Simulation summary

W2Ta5C7 (R-3m)
functional: r²SCAN
lattice parameter along the a axis: 3.137 Å
lattice parameter c: 53.73 Å
density: 14.76 g/cm^3
average nearest-neighbor distance: 2.204 Å
smallest first-neighbour distance of carbon: 2.160 Å
longest C–X distance (X = first-shell neighbor): 2.241 Å

GaIn3N3As (Amm2)
functional: PET-OMAD-S (machine-learned potential)
remark: without LO-TO splitting
maximum zone-center phonon frequency (no LO-TO splitting): 525 1/cm

hexagonal Ge2Bi2Te5, -0.5% (0001) biaxial strain
functional: r2SCAN+rVV10
lattice parameter along the a axis: 4.283 Å
lattice parameter c: 17.57 Å
density: 7.144 g/cm^3
average nearest-neighbor distance: 3.007 Å
smallest first-neighbour distance of germanium: 2.976 Å
longest Ge–X distance (X = first-shell neighbor): 2.997 Å
expt.: unstrained Ge2Bi2Te5 (trigonal, P-3m1): a = 4.281, c = 17.265 Å (87 K), density = 7.244 g/cm³ (calculated from lattice parameters)

Na6Cl5Br (Cmmm), -0.5% (010) biaxial strain
functional: r²SCAN
electron band mass: 0.40 m_e

HgZnBr4, two-dimensional structure
functional: SCAN
ionization potential: 7.1 eV

AlInP2 (P3m1), +1% (11-20) biaxial strain
functional: PBEsol
average volume per atom: 23 Å^3/atom

InMo3Te3 (P6_3/m), +3% (0001) biaxial strain
functional: LDA
calculated VBM–CBM gap: 0.0 eV
expt.: unstrained InMo3Te3 (P63/m): band gap = 0 eV (a metal, no gap)

Zn2MgO3 (P-3m1)
functional: PBE
average volume per atom: 10 Å^3/atom

TaGe (P63/mmc)
functional: r²SCAN
average volume per atom: 22 Å^3/atom

NbInPb2O6 (Amm2)
functional: MACE-MPA-0 (machine-learned potential)
remark: without LO-TO splitting
maximum zone-center phonon frequency (no LO-TO splitting): 698 1/cm

Al2ScYN4 (Cm)
functional: PBE
electron band mass: 0.38 m_e

Sn3In2O6 (I4/mmm)
functional: PBEsol
formation energy per atom: -1.1 eV atom⁻¹

MoAs (I41md)
functional: PET-OMAD-S (machine-learned potential)
average volume per atom: 16 Å^3/atom

InAlO3 (R3c)
functional: SCAN
calculated VBM–CBM gap: 3.1 eV

SnTaS3Se, two-dimensional structure
functional: PBEsol
density of states within about 0.2 eV of the Fermi energy: 0.398 states/eV per atom

Mg2SSe (P-4m2), [001] axis strained uniaxially by +0.8%
functional: PBEsol
mean transverse normal strain: -0.332 %

CaGe2 (I4/mmm)
functional: PBEsol
formation energy per atom: -0.4 eV atom⁻¹

VWS2Te2 (P-6m2), at the lattice parameters of WMoS2Te2
functional: rev-vdW-DF2
average nearest-neighbor distance: 2.563 Å
average V-site bond length (6 nearest neighbors): 2.670 Å

Ga3AlSbP3 (R3m)
functional: r²SCAN
lowest optical phonon frequency at Γ (imaginary shown as negative): 85.90 1/cm

Fe3Mn (Pm-3m), +1.5% (001) biaxial strain
functional: PBEsol
remark: doubtful
density: 9.153 g/cm^3
average nearest-neighbor distance: 2.413 Å
smallest first-neighbour distance of manganese: 2.413 Å
longest Mn–X distance (X = first-shell neighbor): 2.452 Å
out-of-plane strain ε⊥ for the (001) orientation: -1.696 %

FeGaO3 (Pm-3m)
functional: PBEsol
formation energy per atom: -0.9 eV atom⁻¹

NiPdPt2Si4 (Pm)
functional: PBEsol
average volume per atom: 14 Å^3/atom

Pb2CGe (R3m), at the lattice parameters of Sn2CGe
functional: PBE+SOC
density of states within about 0.2 eV of the Fermi energy: 0.206 states/eV per atom
⟨vF⟩: 4.838 10⁵ m/s

SrSi6N8 (Imm2), [001] axis strained uniaxially by -4.5%
functional: PBEsol
electron band mass: 1.82 m_e

cubic PbCsBr3 (Pm-3m), -1% (111) biaxial strain
functional: PBE
lattice parameter along the a axis: 5.992 Å
density: 4.476 g/cm^3
average nearest-neighbor distance: 3.238 Å
smallest first-neighbour distance of lead: 2.996 Å
longest Pb–X distance (X = first-shell neighbor): 2.996 Å
out-of-plane strain ε⊥ for the (111) orientation: 1.314 %
expt.: unstrained PbCsBr3 (cubic perovskite, Pm-3m): a = 5.874 Å; unstrained PbCsBr3 (orthorhombic, Pnma): density = 4.86 g/cm³

Zr4SiC (Imma)
functional: PBEsol
formation energy per atom: -0.4 eV atom⁻¹

L12 Zn3Nb
functional: PBEsol
elastic constant C44: 100.8 GPa
direction-averaged Drude plasma frequency: 4.593 eV
product of resistivity and electron mean free path, averaged over directions: 14.64 10⁻¹⁶ Ω m²
VRH Poisson's ratio: 0.257
polycrystalline longitudinal sound velocity: 5.493 km s⁻¹
transverse acoustic velocity vT in polycrystalline form: 3.141 km s⁻¹

Ti2HfBa3O9 (Cmm2)
functional: PBEsol
average volume per atom: 13 Å^3/atom

PdCrOSe (Pm), uniaxial [100] strain of +3%, laterally clamped
functional: PBEsol
total magnetic moment per atom: 0.0 μ_B/atom

LuPb2NbO6 (P4/mmm)
functional: AM05
remark: doubtful: it includes the strain energy of another functional's geometry
formation energy per atom: -2.3 eV atom⁻¹

Al2PSb (R3m), +1% biaxial strain in the (0001) plane
functional: HSE06@PBE
calculated VBM–CBM gap: 1.0 eV

trigonal Te (P3221), +2.4% uniaxial strain along [0001]
functional: PBE
remark: without LO-TO splitting
maximum zone-center phonon frequency (no LO-TO splitting): 125 1/cm
expt.: unstrained Te (P3221): highest zone-centre phonon = 142 cm⁻¹ (Raman)